Simulation summary

- monoclinic Zn3(AsO4)2 (zinc arsenate) [P21/c], native oxygen interstitial (O_i), defect formation energy minimized over growth conditions: r2SCAN with HSE06 band edges formation energy with Fermi level at valence band top (charge +2) -0.46 eV, formation energy with Fermi level at valence band top (charge +1) 1.14 eV, formation energy with Fermi level at valence band top (charge 0) 2.79 eV, formation energy with Fermi level at valence band top (charge -1) 5.76 eV, formation energy with Fermi level at valence band top (charge -2) 8.39 eV
- Sc3PN [Cmcm]: DFT-r2SCAN calculated band gap 0.00 eV
- rhombohedral Bi6GeTe10 [R-3m], holes in the valence band: HSE06 + SOC Seebeck coefficient at 300 K (doping 1e+21 per cm³) 4 μV/K
- Co2Ni5Cu [Immm]: r2SCAN + SOC magnetic anisotropy constant 0.45 MJ/m³
- MnTeO2 [R-3m]: r2SCAN+U daylight through a 10 nm film 48 %
- rhombohedral Pu3UNa4S8 [R-3m]: DFT-r2SCAN electrons per atom (filled shells, S 3p) 4.7, band centre from the valence band top (filled shells, S 3p) -3.50 eV
- tetragonal Ba2MgSi2O7 (barium magnesium disilicate) [P-421m]: r2SCAN with HSE06 band edges (remark: only lower bounds) p type limit above valence band 1.18 eV
- AgMnS2 [P63/mmc]: r2SCAN + SOC orbital moments (spins along c, Mn) 0.006 μB, orbital moments (spins along a, Mn) 0.000 μB
- rhombohedral ReC2O2I2 [R-3]: r2SCAN + SOC orbital moments (spins along [1 0.51 0.01], I) 0.009 μB, orbital moments (spins along [−0.02 1 0.03], I) 0.009 μB
- monoclinic Fe5O8 [C2/m]: DFT-r2SCAN net magnetic moment 0.15 μB/atom
- Na(110) coating on LiAlO2(100) (γ-LiAlO2 type): r2SCAN+rVV10 spacing 1.80 Å
- Sr3Te2S [I4/mmm], interstitial S, in the growth that favours it most: r2SCAN+rVV10 with HSE06 band edges (remark: further charges may be stable) formation energy with Fermi level at valence band top (charge 0) 0.76 eV
- monoclinic Sr2BN2I [P21/m], at 600 kelvin: DFT-r2SCAN four phonon percent of heat carrying phonons scattering 14, tunnelling percent of conductivity 21
- amorphous silicon-nitrogen-oxygen (40 at.% Si, 40 at.% N and 20 at.% O), holes trapped by the film itself: DFT-HSE06 (remark: this method failed its lab check in oxides; a learned potential made the glass; often metastable) standard deviation over sites of the transition level above valence band (+2/0) 0.43 eV
- β-niobium oxynitride, native niobium interstitial (Nb_i): r2SCAN with HSE06 band edges (remark: further charges may be stable) transition level above valence band (+5/+4) 1.18 eV, transition level below conduction band (+5/+4) 1.58 eV, transition level above valence band (+4/+3) 1.42 eV, transition level below conduction band (+4/+3) 1.34 eV, transition level above valence band (+3/+2) 1.93 eV, transition level below conduction band (+3/+2) 0.84 eV
- tetragonal spinel lithium zinc niobate: DFT-r2SCAN hole polaron mass 7.7 m_e
- tetragonal Ir4Tb5Ge10 [P4/mbm], iridium-193 Mössbauer spectra: DFT-r2SCAN quadrupole splitting (Ir) -1.54 mm/s, field gradient Vzz (Ir) -8.84 ×10²¹ V/m², field gradient's asymmetry (Ir) 0.92
- MnCoGe [P4/nmm]: r2SCAN + SOC orbital moments (spins along c, Mn) 0.018 μB, orbital moments (spins along c, Co) 0.015 μB, orbital moments (spins along c, Ge) 0.003 μB, orbital moments (spins along a, Mn) 0.016 μB, orbital moments (spins along a, Co) 0.015 μB, orbital moments (spins along a, Ge) 0.002 μB
- amorphous SiO2, Cu on Si's site, mean over sites: DFT-HSE06 (remark: this method failed its lab check; a learned potential made the glass; HSE06 spreads holes too much in silica) transition level above valence band (-1/-2) 4.74 eV, transition level below conduction band (-1/-2) 2.76 eV
- delafossite copper gallium oxide [R-3m]: GW (G0W0@r2SCAN) calculated least direct gap 3.67 eV, calculated band gap with spin-orbit coupling 2.44 eV, calculated least direct gap with spin-orbit coupling 3.62 eV; vs experimental value: band gap 2.55 eV (powder, optical absorption); CuGaO2 (Pna21): optical gap 1.47 eV (at an unstated temperature, by diffuse reflectance, on a powder)
- La2CoAuC [P4/mmm], 197Au Mössbauer spectrum: DFT-r2SCAN quadrupole splitting (Au) -0.12 mm/s, field gradient Vzz (Au) -1.11 ×10²¹ V/m², field gradient's asymmetry (Au) 0.00
- orthorhombic Cd2HgS3 [Cmc21]: r2SCAN+rVV10 and r2SCAN hole polaron mass 1.3 m_e
- hexagonal CuY3GeS7 [P63], n-type conduction: HSE06 + SOC highest power factor over relaxation time (300 K) 18 ×10¹⁰ W/(m K² s)
- Al(111) coating on NaCl(001) (rock salt type): r2SCAN+rVV10 spacing 3.45 Å
- Cu2HgSiSe4 [Pmn21], Hg on Cu's site, in the growth that favours it most: r2SCAN with HSE06 band edges (remark: further charges may be stable) formation energy with Fermi level at valence band top (charge -1) 2.33 eV
- cubic Cu3VS4(110) on tetragonal InGaSb2(100) [zincblende (110)]: r2SCAN+rVV10 work of separation 0.53 J/m², interface dipole 1.61 eV
- ferroelectric rubidium dihydrogen phosphate [Fdd2]: DFT-r2SCAN rms displacement at 298 K (Rb, a) 0.155 Å, rms displacement at 298 K (Rb, b) 0.155 Å, rms displacement at 298 K (Rb, c) 0.128 Å, rms displacement at 298 K (H, a) 0.165 Å, rms displacement at 298 K (H, b) 0.166 Å, rms displacement at 298 K (H, c) 0.172 Å
- trigonal Hf2CN4 [P-3m1], interstitial copper (Cu_i): r2SCAN with HSE06 band edges unpaired electrons (charge +3) 2, unpaired electrons (charge +1) 0.00, unpaired electrons (charge -1) 0.00
- trigonal Mo2WTe6 [P3m1], holes in the valence band: r2SCAN + SOC (remark: The undoped crystal's own electrons and holes change the coefficient by 10 μV/K or more up to 10¹⁸ per cm³ at 600 K and up to 10¹⁹ at 900 K, and the second set's often at heavier doping and lower temperature too. Those values hang on the gap, and on giving electrons and holes the same relaxation time. r2SCAN usually makes a gap too narrow. HSE06 gives these bands a gap of 0.87 eV) highest power factor over relaxation time (with a coefficient of at least 100 microvolt per K, 300 K) 2.3 ×10¹⁰ W/(m K² s), highest power factor over relaxation time (with a coefficient of at least 100 microvolt per K, 600 K) 4.6 ×10¹⁰ W/(m K² s)
- Ba4MnP4 [P42/nmc]: r2SCAN + SOC magnetic anisotropy constant 0.026 MJ/m³, magnetic anisotropy energy 0.045 meV per magnetic atom
- monoclinic CoNiKF6 [C2]: DFT-HSE06 calculated band gap 3.10 eV
- rhombohedral GaCuMgBa [R3m]: DFT-r2SCAN quadrupole coupling size (Mg) 15.1 MHz, highest NQR line (Mg) 4.53 MHz, field gradient Vzz (Cu) 5.65 ×10²¹ V/m², field gradient's asymmetry (Cu) 0.00, quadrupole coupling size (Cu) 30.1 MHz, highest NQR line (Cu) 15.0 MHz